Calculated properties

RPBE run on InGaN2 (Cm), P substituting for N (site 6 of 6), 1 in 18 (remark: doubtful: it includes the strain energy of another functional's geometry) finished: energy of substitution = 1.10 eV
r²SCAN run on NaSbSSe (R3m, No. 160) finished: calculated energy band gap = 1.10 eV
GGA-PBE run on SiWO4 (Cmmm) (remark: doubtful: it includes the strain energy of another functional's geometry) finished: formation energy = -2.16 eV per atom
GGA-PBEsol run on Si4CGe3 (Amm2, No. 38), As_Ge center (site 2 of 2), substituted fraction x = 1/12 finished: lattice parameter a = 3.728 angstrom, unit cell dimension b = 7.480 angstrom, lattice parameter c = 10.46 angstrom, ⟨d⟩ from the doped site to its 4 NNs = 2.372 angstrom, relative change in volume per atom = -0.215 %
r²SCAN+D3(BJ)-ATM run on InGa4AlN6 (010) (Cm, No. 8), film thickness 14.7 Å finished: ionization energy = 6.21 eV
GGA-PBE run on rutile-type ZrO2 (100), film thickness 4.9 Å finished: ionization energy = 7.58 eV
GGA-PBEsol run on Ge3Si (C2/m, No. 12), Bi_Ge center (site 3 of 3), doped with 16.7% bismuth finished: lattice parameter a = 13.77 angstrom, unit cell dimension b = 4.050 angstrom, lattice parameter c = 7.106 angstrom, ⟨d⟩ from the doped site to its 4 NNs = 2.736 angstrom, relative change in volume per atom = 9.959 %
r²SCAN run on Si3CGe2 (I-4m2, No. 119) finished: electronic density of states near the Fermi level (within about 0.4 eV) = 0.086 states/eV per atom
LDA run on wurtzite GaAs (P63mc), (10-10) surface, 10.3 Å film finished: calculated lowest direct band-gap energy E_dir = 0.982 eV; vs measured: bulk GaAs (ZnS type, F-43m): band gap 1.35 eV (298 K)
GGA-PBE run on Si2CN4 (100) (Aea2, No. 41), film thickness 11.0 Å finished: E_vac − E_CBM = 2.70 eV
HSE run on CdHgSSe (R3m) finished: calculated lowest direct band-gap energy E_dir = 0.615 eV
GGA-PBEsol run on NiFe, (101) surface slab, ca. 10 Å thick, outermost iron exchanged for manganese finished: electron work function = 4.87 eV
r²SCAN run on NaHS (P2_1/m, No. 11) finished: lattice parameter a = 3.901 angstrom, unit cell dimension b = 4.436 angstrom, lattice parameter c = 5.915 angstrom; vs measured: a = 3.916, b = 4.454, c = 5.938 Å (4 K, neutron powder diffraction, on the paper's own axes)
GGA-PBEsol run on α-cristobalite SiO2 (P43212), (001) surface, 8.8 Å film finished: average nearest-neighbor distance ⟨dNN⟩ = 1.602 angstrom, film thickness measured between the outermost atomic centers = 7.874 angstrom, closest atom–atom distance = 1.529 angstrom
r²SCAN run on LuAgSe2 (P212121), (001) surface, 20.1 Å film finished: calculated lowest direct band-gap energy E_dir = 1.648 eV
GGA-PBE run on ZrSi2 (Fddd), (110) surface, 11.0 Å film finished: electron work function = 3.81 eV; vs measured: ZrSi2 (Cmcm): work function 3.95 eV
LDA run on AlTaTe4 (P2/m, No. 10), 2D form, thickness 1 layer (remark: doubtful: it includes the strain energy of another functional's geometry) finished: formation energy = -0.20 eV per atom
HSE run on LuGaO3 (001) (C2/m, No. 12), film thickness 6.0 Å finished: E_vac − E_CBM = 3.80 eV
GGA-PBEsol run on GaAlNAs (P3m1, No. 156), C_N center, doped with 11.1% carbon finished: electronic density of states near the Fermi level (within about 0.4 eV) = 0.141 states/eV per atom
GGA-PBE run on Zr2SnSiO8 (100) (I-4m2, No. 119), film thickness 3.4 Å finished: surface energy γ = 0.80 J/m²
HSE06+D3(BJ) run on PbZnO2 (010) (P2_1/m, No. 11), film thickness 16.5 Å (remark: doubtful: the cells may differ in a second way, such as a distortion that only some of them made, so their differences needn't come from the stated change) finished: ionization energy = 5.54 eV
GGA-PBE run on Ti2N2O (010) (Cc, No. 9), film thickness 10.3 Å finished: ionization energy = 6.30 eV
PET-MAD-S 1.6 (machine-learned potential) run on Ta3Nb3CN2 (P3, No. 143) finished: shear sound speed (polycrystalline) = 2.949 km s⁻¹, elastic-constant Debye temperature TD = 411.5 K
r²SCAN run on Cd2HgSeTe2 (P3m1, No. 156) finished: formation energy = -0.45 eV per atom